DFT results

With DFT (r2SCAN), we obtain for orthorhombic Nb5Sn (Cmmm) a shear modulus of 54.3 GPa, a Young's modulus of 147 GPa, a Poisson ratio of 0.36, a density of 8.72 g/cm³, a hydrostatic bulk modulus of 169 GPa and a universal anisotropy index of 0.30. Calculations on monoclinic Sr2CeTcO6 (P2_1/c) with DFT (r2SCAN) yield an energy above hull of 34 meV/atom, a cohesive energy of 6.00 eV/atom and a density of 5.95 g/cm³. With DFT (r2SCAN), we obtain for monoclinic Sr2RhSn2 (C2/m) a nearest neighbours (Rh–Sn) of 2.66 Å, a nearest neighbours (Sr–Rh) of 3.28 Å and a nearest neighbours (Sr–Sn) of 3.36 Å. With r²SCAN+rVV10, we obtain for orthorhombic stannous oxide (Pca2_1) a bulk modulus of 20 GPa. Experiment gives SnO (P4/nmm) a bulk modulus of 35 GPa (powder, energy-dispersive X-ray diffraction under pressure). Calculations on orthorhombic Y3ZnS2 (Immm) with DFT (r2SCAN) yield a reflectance (450 nm) of 41 %, a reflectance (550 nm) of 47 %, a reflectance (633 nm) of 47 % and a reflectance (650 nm) of 47 %. Calculations on monoclinic bismuth antimonate (P2_1/c) with r²SCAN shifted to the HSE06 gap yield an onset of direct absorption at 1 per μm of 3.28 eV, a calculated onset above band gap of 0.21 eV, an onset of direct absorption at 10 per μm of 4.01 eV, a direct absorption at 589 nm of 0.00 per μm and an efficiency of an ideal solar cell 0.5 μm thick by direct absorption of 2.4 %. Calculations on monoclinic Ag2Al2GeS6 (C2/m) with DFT (r2SCAN) yield a volume of 20 Å³ per atom. With r²SCAN+U, we obtain for Na6Mn2V4O15 (P2/c) an other spins edge below the valence band top of 1.52 eV and an other spins edge above the conduction band bottom of 0.07 eV. With DFT (r2SCAN), we obtain for monoclinic RbKIn2O2 (Cm) a hole mass (along b) of 0.64 m_e, a hole mass (at 5° from the normal to the ab plane) of 0.92 m_e and a hole mass (at 5° from a) of 2.8 m_e. Calculations on tetragonal Pd2Cu5Au (I4/mmm) with DFT (r2SCAN) yield a shear modulus of 53.7 GPa, a Young's modulus of 146 GPa, a Poisson ratio of 0.35, a density of 11.4 g/cm³, a hydrostatic bulk modulus of 167 GPa and a universal anisotropy index of 1.6. Calculations on tetragonal SrRhIrAs2 (I-4m2) with DFT (r2SCAN) yield a unscreened plasma energy of free electrons of 4.26 eV, a least unscreened plasma energy over polarisations of 4.12 eV, a lowest plasmon of 15.66 eV, a sunlight absorbed by an opaque piece of 51 %, a daylight through a 10 nm film of 36 % and a width of hyperbolic range of 0.00 eV. With DFT (r2SCAN), we obtain for tetragonal Cu2AgAu (P4/mmm) an absorption of a small sphere in water (400 to 700 nm) of 30 μm²/μm³ and an absorption of a small sphere in water (700 to 1350 nm) of 0.92 μm²/μm³. Calculations on tetragonal Sc2TiAlN (P4/mmm) with DFT (r2SCAN) yield a permittivity at 633 nm (ε1) of 13 and a permittivity at 633 nm (ε2) of 20. With DFT (r2SCAN), we obtain for Sc2HfIr3 (P4/mmm) a width of hyperbolic range of 0.00 eV and a mean interband ε2 from 800 to 2500 nm of 31. Calculations on monoclinic KHgPdCl6 (C2) with r²SCAN+rVV10 yield an electron density of states mass of 9.9 m_e, an effective density of conduction states at 300 K of 7.8e+20 per cm³, a distance to the next conduction band of its spin of 0.02 eV, a hole mass of 42 m_e, a hole density of states mass of 14 m_e and an effective density of valence states at 300 K of 1.4e+21 per cm³. Calculations on triclinic C6H14ClEuN10O7 (P-1) with hybrid DFT (HSE06) yield a calculated least direct gap of 2.19 eV. Calculations on monoclinic Li3RaP2 (C2/m) with DFT (r2SCAN) yield a hole mass (along b) of 0.44 m_e, a hole mass (at 4° from c) of 0.73 m_e and a hole mass (at 4° from the normal to the bc plane) of 12 m_e. With DFT (r2SCAN), we obtain for hexagonal LaIn2 (P6/mmm) an interband ε2 (0.5 eV) of 28, an interband ε2 (0.75 eV) of 31, an interband ε2 (1 eV) of 28, an interband ε2 (1.25 eV) of 31, an interband ε2 (1.5 eV) of 33 and an interband ε2 (2 eV) of 19. With DFT (r2SCAN), we obtain for tetragonal NiZn an absorption of a small sphere in water (400 to 700 nm) of 28 μm²/μm³ and an absorption of a small sphere in water (700 to 1350 nm) of 5.7 μm²/μm³. With DFT (r2SCAN), we obtain for Ca3AlP3 (P21/c) a bulk modulus of 55 GPa. With r²SCAN shifted to the HSE06 gap, we obtain for Na2SmSbS4 (P2/m) (remark: 4f levels left out) a calculated onset above band gap of 0.36 eV, an onset of direct absorption at 10 per μm of 3.07 eV, a direct absorption at 589 nm of 0.00 per μm and an efficiency of an ideal solar cell 0.5 μm thick by direct absorption of 12.1 %. With hybrid DFT (HSE06), we obtain for Rb3PbNi2F9 (P-3m1) a calculated band gap of 5.6 eV. With DFT (r2SCAN), we obtain for beta-Cs2I4O11 an electrons per atom (filled shells, Cs 5p) of 6.0, a band centre from the valence band top (filled shells, Cs 5p) of -6.02 eV, an electrons per atom (filled shells, I 5p) of 2.2, a band centre from the valence band top (filled shells, I 5p) of -5.00 eV, an electrons per atom (filled shells, O 2p) of 4.9 and a band centre from the valence band top (filled shells, O 2p) of -2.22 eV. Calculations on tetragonal In3SbSe2 (I4/mmm) with r²SCAN+rVV10 yield an elastic constant (C11) of 93.8 GPa, an elastic constant (C12) of 51.1 GPa, an elastic constant (C13) of 29.5 GPa, an elastic constant (C33) of 133 GPa, an elastic constant (C44) of 21.9 GPa and an elastic constant (C66) of 39.7 GPa.